Calculated properties

compound  symmetry  system  functional  remark  result  lab value
K2AgLiTeSe  I212121  -  PET-MAD-S 1.6 (machine-learned potential)  -  ΔH_f -1.06 eV atom⁻¹  -
TaN  #109  (001)-plane biaxial strain: +2.4%  GW (G0W0 from HSE06)  -  calculated electronic band gap 1.10 eV  unstrained TaN (ε, hexagonal, P-62m): band gap 0 eV (a metal, no gap)
GeInSbSe  P3m1  on the lattice of GeGaSbSe  LDA  doubtful: it relaxed to a cell whose proportions differ from the given one's by over 8%; without LO-TO splitting  maximum zone-center phonon frequency (no LO-TO splitting) 269 cm-1  -
HfZr2C3  #156  -  HSE  -  V/N 16.2 A^3/atom  -
MgSc2HfO6  #146  -  GGA-PBEsol  -  elastic constant C33 245.8 GPa; elastic constant C44 80.16 GPa; VRH Poisson's ratio 0.297; longitudinal wave speed c_L in a polycrystal 7.032 km/s; shear sound speed (polycrystalline) 3.781 km/s; θ_D from the mean sound velocity 557.2 K  -
CdSn  Pm-3m  -  r²SCAN  -  volumetric mass density 7.609 g/cm^3; mean nearest-neighbour distance 3.200 Å; lattice parameter a 3.695 Å; average distance from the Cd site to its 8 nearest neighbors 3.200 Å  -
zinc-blende InSb  F-43m  -  r²SCAN  without LO-TO splitting  maximum zone-center phonon frequency (no LO-TO splitting) 174 cm-1  highest zone-centre phonon 179.6 cm⁻¹ (zincblende, 300 K, polarized micro-Raman)
ordered Ga0.5Al0.5Bi  #160  -  GGA-PBEsol  -  V/N 31.9 A^3/atom  -
MnP-type NiSi  Pnma  +2.25% uniaxial strain along [010]  SOGGA  -  V/N 11.7 A^3/atom  unstrained NiSi (Pnma): volume 12.09 Å³/atom (diffraction)
Au3Sn  #59  -  HSE  -  D(E) averaged from about 0.2 eV below to about 0.2 eV above E_F 0.224 states/eV per atom  -
Ta2Si3C5  #156  -  r²SCAN  -  V/N 11.9 A^3/atom  -
CsMg4PAs2  #123  (100)-plane biaxial strain: +2%  GGA-PBEsol  -  V/N 26.5 A^3/atom  -